Calculated properties

With MACE-MPA-0 (machine-learned potential), we obtain for MgCd2Zn3O6 [P3m1] a polycrystalline shear modulus in the Voigt-Reuss-Hill approximation of 29.01 GPa, a Hill-averaged Young's modulus of 79.73 GPa, an elastic stiffness c11 of 153.3 GPa, an elastic stiffness c12 of 76.34 GPa, an elastic stiffness c13 of 73.49 GPa and an elastic stiffness c33 of 205.3 GPa. With TM, we obtain for monoclinic Nb₄MoWC₂N₄ [Cm] a calculated E_gap of 0.0 eV. With r2SCAN meta-GGA, we obtain for tetragonal NiPt₂Pd [P4/mmm] a lowest optical phonon frequency at Γ (imaginary shown as negative) of 80.47 cm⁻¹. Calculations on TaGa2Al3 [P-4m2] (on the lattice of HfGa2Al3) with HISS yield a mean density of states in a window of roughly ±0.2 eV centred on E_F of 0.382 states/eV per atom. Calculations on monoclinic La₂GeCN₄F₂ [C2/m] with DFT-LDA (remark: doubtful: it includes the strain energy of another functional's geometry) yield a formation energy of -1.6 eV atom⁻¹. Calculations on BaTeI [Immm] with DFT (PBEsol) (remark: doubtful) yield an electron band mass of 0.31 m_0. In experiments on CdSe (P63mc), the volume is 28.05 Å³/atom (diffraction). Calculations on cubic CdSe [F4̄3m] with DFT (PBEsol) yield a volume of 28 A^3/atom. With PET-OMat-S (machine-learned potential), we obtain for MgZr3Cu2NiAl2 [Amm2] a formation energy of -0.4 eV atom⁻¹. Calculations on Zr4GaC2P [P-6m2] with PET-OMAD-S (machine-learned potential) yield a volume of 16 A^3/atom. Calculations on orthorhombic HfGe [Cmcm] with r²SCAN+SOC yield a mean density of states in a window of roughly ±0.2 eV centred on E_F of 0.287 states/eV per atom. Experimentally, SiC (51-layer polytype, R3m) has a volume of 10.34 Å³/atom (diffraction). With rev-vdW-DF2, we obtain for SiC [Cmmm] a volume of 15 A^3/atom. With PET-OMAD-S+D3(BJ) (machine-learned potential), we obtain for rhombohedral LiCdP [R3̄m] a compression modulus of 59 GPa. Calculations on monoclinic ordered MgSe₀.₇₅Te₀.₂₅ [Cm] (uniaxial strain ∥ [010]: +1%) with r2SCAN meta-GGA yield a largest Mg–ligand distance in the first coordination shell of 2.763 Å and an average lateral strain of -0.350 %. With r²SCAN+SOC, we obtain for monoclinic Li₃AgBr₃I [Cm] (remark: doubtful) an orientationally averaged effective hole mass (harmonic average) of 1.225 m_0. Calculations on cubic Rh₄Sn₃Pb₅ [P4̄3m] (uniaxial strain ∥ [110]: -1.2%) with rMS-RPBEl yield a calculated E_gap of 0.0 eV. Calculations on Co3Si2 [R-3m] (on the lattice of Co3Ge2) with DFT (PBEsol) (remark: without LO-TO splitting) yield a highest phonon wavenumber at q = 0 (without LO–TO splitting) of 434 cm⁻¹. Calculations on tetragonal ZrSnO₄ [I4₁md] with HSE06 hybrid DFT yield a calculated E_gap of 4.1 eV. With MACE-MPA-0 (machine-learned potential), we obtain for Zr3NiCu2Al3 [P-62m] a volume of 16 A^3/atom. Calculations on orthorhombic Ag₂AuCu₅ [Cmmm] with DFT (PBEsol) yield a compression modulus of 154 GPa. Calculations on TiNbO4 [I-4m2] (-1% uniaxial strain along [001]) with DFT (PBEsol) yield a lowest optical phonon frequency at Γ (imaginary shown as negative) of 130.5 cm⁻¹. With HSE06 hybrid DFT, we obtain for trigonal TiGe₂O₆ [P3̄1m] (in the ZrGe₂O₆ lattice) a calculated E_gap of 3.4 eV. Calculations on orthorhombic Pb₃SiGe₄ [Amm2] with DFT (PBEsol) yield a compression modulus of 47 GPa. With r²SCAN+D3(BJ), we obtain for rhombohedral La₂SeF₂Cl₂ [R3̄m] (uniaxial strain ∥ [11̄00]: -1.2%) a unit cell dimension c of 31.27 Å, a crystallographic density D_x of 4.905 g/cc, an average nearest-neighbour interatomic distance of 2.664 Å, a shortest center-to-vertex distance in the La coordination polyhedron of 2.397 Å, a largest La–ligand distance in the first coordination shell of 2.421 Å and an average lateral strain of 0.445 %. With GFN1-xTB (tight binding), we obtain for w-BAs (-0.5% biaxial strain parallel to (101̄0)) an elastic strain energy of 0.827 meV per atom and a direction-averaged in-plane stress σ_ip (positive for tension) of -2.044 GPa.